LAK run on Ta₃VC₄ (No. 12), lattice fixed to that of Ta₃NbC₄ finished: density of states within about 0.2 eV of the Fermi level = 0.301 states/eV per atom, spin polarisation near the Fermi level = 5.53 %, largest spin moment on one atom = 1.239 μB
r2SCAN run on Ge₃C₅ (No. 215) finished: volume = 10.2 Å³ per atom
r2SCAN run on VCoGe (P63/mmc), on the lattice of MnCoGe finished: magnetic moment = 0.26 μB per atom
PBE run on CoAu₃AgCd₃ (No. 99), uniaxially strained by -2.4% along [001] finished: lattice constant a = 4.316 Å, lattice constant c = 7.792 Å, density = 12.52 g/cm³, mean distance to the nearest neighbour = 2.863 Å, shortest distance from Co to its first shell of neighbours = 2.789 Å, longest distance from Co to its first shell of neighbours = 3.052 Å
PBEsol run on Mn₅CdSe (No. 123), +0.8% (001) biaxial strain finished: lattice constant a = 3.851 Å, lattice constant c = 6.763 Å, density = 7.717 g/cm³, mean distance to the nearest neighbour = 2.510 Å, shortest distance from Cd to its first shell of neighbours = 2.701 Å, longest distance from Cd to its first shell of neighbours = 2.723 Å
LDA run on CrTiCN (No. 123) (remark: not the ground state) finished: density of states within about 0.2 eV of the Fermi level = 0.775 states/eV per atom, mean Fermi velocity = 3.059 10⁵ m/s, spin polarisation near the Fermi level = 44.25 %, largest spin moment on one atom = 1.460 μB
LDA run on HfCrN₂ (No. 187) finished: magnetic moment = 0.43 μB per atom
PBEsol run on tetragonal PbTiO₃ (No. 99) finished: lowest optical phonon at the zone centre (negative if imaginary) = 89.05 cm⁻¹, mean electronic relative permittivity = 7.197, long-wavelength refractive index (mean over directions) = 2.683, birefringence (extraordinary less ordinary index) = -0.110; vs experiment: electronic permittivity = 6.25, refractive index = 2.75 (tetragonal, at 589 nm)
rigid-ion Morse (force field) run on cubic BaTiO₃ (No. 221), -1.6% (001) biaxial strain finished: volume = 12.7 Å³ per atom; vs experiment: unstrained BaTiO3 (Pm-3m): volume = 13.61 Å³/atom (diffraction)
MACE-MPA-0 (machine-learned potential) run on AgGaSeTe (Cc) finished: formation energy = -0.39 eV per atom
SCAN run on Ir₂Pd (No. 139), uniaxially strained by -1.5% along [001] finished: density of states within about 0.2 eV of the Fermi level = 1.056 states/eV per atom, energy relative to the unstrained cell = 2.795 meV/atom, uniaxial stress, positive in tension = -4.662 GPa
LAK run on RuRh₂Co₃ (No. 156) finished: density of states within about 0.2 eV of the Fermi level = 0.930 states/eV per atom, spin polarisation near the Fermi level = -15.39 %, largest spin moment on one atom = 2.085 μB